First-principles data

## cadmium zinc sulfide CdZn4S5 [R3m], +3.6% shear strain between [0001] and [11-20]
HSE06 results
calculated band-gap energy: 2.69 eV
experiment: CdZn4S5 (alloy, F-43m): band gap = 3.25 eV (film, 190 nm, optical absorption)

## Ta4MoW [Cmmm]
PBEsol+DMFT results
calculated band-gap energy: 0.00 eV

## double perovskite LiBa2ReO6 [Fm-3m]
HSE06 results
calculated band-gap energy: 3.15 eV

## NaAuHPS4 [P1]
HSE06 results
calculated band-gap energy: 3.84 eV

## AgInGa4S4Se4 [P-42m], +0.75% shear strain between [110] and [001]
SCAN0 results
calculated band-gap energy: 2.15 eV

## zinc germanide Zn2Ge [Fm-3m]
HISS results
calculated band-gap energy: 0.00 eV

## Ti3Sn2S5Se5 [P3m1], at 8 GPa
HSE12 results
remark: doubtful
calculated band-gap energy: 0.22 eV

## Co2RhNi3Cd6 [Immm], on the lattice of Co2RhNi3Zn6
HSEsol results
calculated band-gap energy: 0.00 eV